Q: What does GGA-PBEsol give for D019 Ir3Mo(10-10) surface (film thickness 14.2 Å)?
A: The work function is 5.01 eV.

Q: What does HSE give for Cu5Ni2Pt (I4/mmm)?
A: The computed band gap is 0.00 eV.

Task: estimate the MACE-MPA-0 (machine-learned potential) result for Fe substituting for Ni (12-fold site) in Ca3Ni7B2 (C2/m) (1 in 21).
Answer: substitution energy E_sub 0.76 eV

Task: estimate the DFT-LDA result for a neutral Se interstitial in Rb2Ag2ZrSe2Te2 (C2) (36-atom cell, from the pure elements) (remark: doubtful: it includes the strain energy of another functional's geometry).
Answer: ΔE_f 0.10 eV

Q: What does SG4 give for a neutral Li interstitial in SrSnF6 (P312) (24-atom cell, from the pure elements)?
A: The ΔE_f is -1.20 eV.

Task: estimate the r2SCAN+D3(BJ) result for bismuth replacing tellurium (site 2 of 7) in Cd2Hg2Te7Zn3 (Cm) (1-in-21 replacement) (remark: doubtful: the moment doesn't fit the electron count, so bands are partly filled on this k-mesh).
Answer: total spin magnetic moment of the cell 0.550 μ_B and largest atomic spin magnetic moment 0.111 μ_B

Task: estimate the PET-OMat-S (machine-learned potential) result for Co3FePd3 (Imm2).
Answer: lowest zone-center optical phonon frequency (negative if imaginary) 66.76 cm^-1

Measurements on Ta2O5 (C2/c) find a = 12.785, b = 4.854, c = 5.528 Å (X-ray powder diffraction, on the paper's own axes).
Q: What does r²SCAN give for B-tantalum(V) oxide?
A: The lattice constant a is 12.85 Å, the b is 4.873 Å, the lattice constant c is 5.542 Å and the β (conventional cell) is 103.8 degrees.

Q: What does MACE-MPA-0 (machine-learned potential) give for CaPbSn2S4 (Imma)?
A: The formation energy from the elements is -0.85 eV per atom.

Q: What does r²SCAN give for tungsten replacing zirconium in Hf3Rh2Zr (P4mm) (1-in-4 replacement)?
A: The substitution energy E_sub is 1.15 eV.

Q: What does HSE give for bismuth replacing tin in Au3Sb2Sn (I4/mmm) (1-in-5 replacement) (remark: doubtful: it includes the strain energy of another functional's geometry)?
A: The substitution energy E_sub is 0.16 eV.

Q: What does SevenNet-0 (machine-learned potential) give for Co8NbRu4TaW2 (I4mm)?
A: The bulk modulus B_0 is 264 GPa.

Task: estimate the GGA-PBEsol result for a (10-10) film of Ca2Cu3 (about 11 Å thick, with Li for the outermost Ca) (remark: doubtful).
Answer: mean density of states in a window of roughly ±0.2 eV centred on E_F 0.618 states/eV per atom

Q: What does r2SCAN+SOC give for the (110) surface of TiTe4 (P4/mcc) (9.1 Å film)?
A: The ionization potential (IP) is 4.67 eV.

Q: What does optB86b-vdW give for AgCdLiSe4Si (I-4)?
A: The directionally averaged hole effective mass (harmonic mean) is 0.912 mₑ and the median optical transition energy is 4.746 eV.

Q: What does HISS give for Ba4Bi2O(100) surface (I4mm) (film thickness 10.4 Å)?
A: The ionization potential (IP) is 2.48 eV.